Simulation summary

Task: estimate the r²SCAN result for Cs2AcLaS4 (space group P2/m).
Answer: average volume per atom 34.1 A^3/atom

Task: estimate the r²SCAN result for cubic FeSi2 (space group Fm-3m) (+1% isotropic strain within the (111) plane).
Answer: average volume per atom 12.8 A^3/atom
Experiment gives unstrained FeSi2 (P4/mmm) a volume of 12.47 Å³/atom (diffraction).

Q: What does HSE06 give for InTe (space group Fm-3m) (-2.4% biaxial strain in the (111) plane) (remark: doubtful: the k-mesh, or the interpolation on it, may be too coarse)?
A: The average volume per atom is 29.5 A^3/atom.
When unstrained InTe (Fm-3m) is measured, the volume is 29.22 Å³/atom (diffraction).

Q: What does HSE06 give for tetragonal AgCsPo (space group P4/nmm)?
A: The average volume per atom is 38.9 A^3/atom.

Q: What does SevenNet-0 (machine-learned potential) give for orthorhombic CoLaSi2 (space group Cmcm)?
A: The average volume per atom is 17.8 A^3/atom.

Q: What does PBEsol give for tetragonal TaLaSbO (space group P4/nmm)?
A: The average volume per atom is 20.8 A^3/atom.

Task: estimate the TM result for WMoSi4C6 (space group P3m1).
Answer: average volume per atom 11.1 A^3/atom

Q: What does r2SCAN+D3(BJ) give for triclinic Sb3P (space group P-1)?
A: The average volume per atom is 28.8 A^3/atom.

Task: estimate the WC result for RbKLi2Te2 (space group P4mm).
Answer: average volume per atom 30.6 A^3/atom

Task: estimate the PET-OMAD-S (machine-learned potential) result for orthorhombic Rh2YCa (space group Cmmm).
Answer: average volume per atom 19.3 A^3/atom

Task: estimate the PBEsol result for rhombohedral SnPbSe2 (space group R3m).
Answer: average volume per atom 27.9 A^3/atom

Q: What does r²SCAN give for cubic RhLiO2?
A: The average volume per atom is 9.5 A^3/atom.